First-principles data

r2SCAN+U gives MnTaV2O8 in #65 a volume of 10 Å³/atom.
r2SCAN predicts that Cs2CO3 in #194 has a volume of 22 Å³/atom. Experiment gives Cs2CO3 (P21/c) a volume of 21.21 Å³/atom (diffraction).
r2SCAN+U predicts that Cs2KPuBr5 in #36 has a volume of 43 Å³/atom.
r2SCAN predicts that HfCoRuIn in #216 has a volume of 16 Å³/atom.